{"compound": "LaNi2In2", "space_group": "#12", "method": "r²SCAN", "plasma frequency ω_p [eV]": 4.0, "Fermi velocity v_F (rms) [×10⁶ m/s]": 0.48, "logarithmic moment ω_ln of the Eliashberg function [meV]": 11, "λ-weighted rms phonon frequency √⟨ω²⟩ [meV]": 14, "λ⟨ω²⟩ [meV²]": 67, "λ-weighted median phonon energy [meV]": 11}
{"compound": "C14 MgIr2", "method": "PBEsol with spin–orbit coupling", "plasma frequency ω_p [eV]": 3.6, "Fermi velocity v_F (rms) [×10⁶ m/s]": 0.33, "logarithmic moment ω_ln of the Eliashberg function [meV]": 13, "λ-weighted rms phonon frequency √⟨ω²⟩ [meV]": 15, "λ⟨ω²⟩ [meV²]": 130, "λ-weighted median phonon energy [meV]": 14}
{"compound": "Zr2TaNbGe2", "space_group": "Immm", "method": "r²SCAN", "plasma frequency ω_p [eV]": 4.3, "Fermi velocity v_F (rms) [×10⁶ m/s]": 0.56, "total density of states at E_F (spin up + spin down) [per eV per atom]": 0.43, "dimensionless electron–phonon coupling (EPC) strength λ": 0.30, "electron-phonon coupling parameter for transport": 0.31, "λ_tr-weighted median phonon energy [meV]": 19}
{"compound": "Nb3B4", "space_group": "#71", "method": "r²SCAN", "plasma frequency ω_p [eV]": 5.8, "Fermi velocity v_F (rms) [×10⁶ m/s]": 0.71, "total density of states at E_F (spin up + spin down) [per eV per atom]": 0.27, "dimensionless electron–phonon coupling (EPC) strength λ": 0.35, "electron-phonon coupling parameter for transport": 0.36, "λ_tr-weighted median phonon energy [meV]": 30}
{"compound": "Zr4AlC2S", "space_group": "#187", "method": "r²SCAN", "plasma frequency ω_p [eV]": 3.0, "Fermi velocity v_F (rms) [×10⁶ m/s]": 0.50, "total density of states at E_F (spin up + spin down) [per eV per atom]": 0.22, "dimensionless electron–phonon coupling (EPC) strength λ": 0.21, "electron-phonon coupling parameter for transport": 0.23, "λ_tr-weighted median phonon energy [meV]": 22}
{"compound": "ZrRhGe", "space_group": "#62", "method": "r²SCAN", "plasma frequency ω_p [eV]": 3.1, "Fermi velocity v_F (rms) [×10⁶ m/s]": 0.32, "total density of states at E_F (spin up + spin down) [per eV per atom]": 0.60, "dimensionless electron–phonon coupling (EPC) strength λ": 0.62, "electron-phonon coupling parameter for transport": 0.65, "λ_tr-weighted median phonon energy [meV]": 16}
{"compound": "LaAl", "space_group": "#63", "method": "r²SCAN", "plasma frequency ω_p [eV]": 2.5, "Fermi velocity v_F (rms) [×10⁶ m/s]": 0.45, "total density of states at E_F (spin up + spin down) [per eV per atom]": 0.31, "dimensionless electron–phonon coupling (EPC) strength λ": 0.25, "electron-phonon coupling parameter for transport": 0.24, "λ_tr-weighted median phonon energy [meV]": 11}
{"compound": "Y3Pd5", "space_group": "Cmcm", "method": "r²SCAN", "plasma frequency ω_p [eV]": 3.4, "Fermi velocity v_F (rms) [×10⁶ m/s]": 0.52, "total density of states at E_F (spin up + spin down) [per eV per atom]": 0.33, "dimensionless electron–phonon coupling (EPC) strength λ": 0.21, "electron-phonon coupling parameter for transport": 0.21, "λ_tr-weighted median phonon energy [meV]": 9.7}
{"compound": "TaRu3", "space_group": "#187", "method": "r²SCAN", "ħω_p,a [eV]": 7.0, "c-axis plasma frequency [eV]": 4.3}
{"compound": "Ta6RhIr", "space_group": "#200", "method": "PBEsol with spin–orbit coupling", "plasma frequency ω_p [eV]": 3.5, "Fermi velocity v_F (rms) [×10⁶ m/s]": 0.44, "logarithmic moment ω_ln of the Eliashberg function [meV]": 16, "λ-weighted rms phonon frequency √⟨ω²⟩ [meV]": 17, "λ⟨ω²⟩ [meV²]": 80, "λ-weighted median phonon energy [meV]": 15}
{"compound": "hexagonal close-packed Al", "method": "r²SCAN", "ħω_p,a [eV]": 12, "c-axis plasma frequency [eV]": 13, "measured": "Al (Fm-3m): plasma energy = 12.5 eV (Drude fit to optical data), plasma energy = 15.1 eV (Drude plasma energy)"}
{"compound": "Hf2S", "space_group": "P-3m1", "method": "PBEsol with spin–orbit coupling", "plasma frequency ω_p [eV]": 3.2, "Fermi velocity v_F (rms) [×10⁶ m/s]": 0.56, "total density of states at E_F (spin up + spin down) [per eV per atom]": 0.24, "dimensionless electron–phonon coupling (EPC) strength λ": 0.19, "electron-phonon coupling parameter for transport": 0.22, "λ_tr-weighted median phonon energy [meV]": 15}
{"compound": "CaAuIn2", "space_group": "Cmcm", "method": "r²SCAN", "plasma frequency ω_p [eV]": 4.6, "Fermi velocity v_F (rms) [×10⁶ m/s]": 0.82, "logarithmic moment ω_ln of the Eliashberg function [meV]": 9.5, "λ-weighted rms phonon frequency √⟨ω²⟩ [meV]": 12, "λ⟨ω²⟩ [meV²]": 42, "λ-weighted median phonon energy [meV]": 10}
{"compound": "C15 LuRh2", "method": "r²SCAN", "plasma frequency ω_p [eV]": 3.9, "Fermi velocity v_F (rms) [×10⁶ m/s]": 0.44, "logarithmic moment ω_ln of the Eliashberg function [meV]": 13, "λ-weighted rms phonon frequency √⟨ω²⟩ [meV]": 16, "λ⟨ω²⟩ [meV²]": 82, "λ-weighted median phonon energy [meV]": 14}
{"compound": "Ba3Ga2Al3", "space_group": "#194", "method": "r²SCAN", "ħω_p,a [eV]": 2.8, "c-axis plasma frequency [eV]": 2.5}
{"compound": "BaZn2Sn2", "space_group": "#129", "method": "PBEsol with spin–orbit coupling", "plasma frequency ω_p [eV]": 4.5, "Fermi velocity v_F (rms) [×10⁶ m/s]": 0.83, "total density of states at E_F (spin up + spin down) [per eV per atom]": 0.28, "dimensionless electron–phonon coupling (EPC) strength λ": 0.43, "electron-phonon coupling parameter for transport": 0.41, "λ_tr-weighted median phonon energy [meV]": 8.8}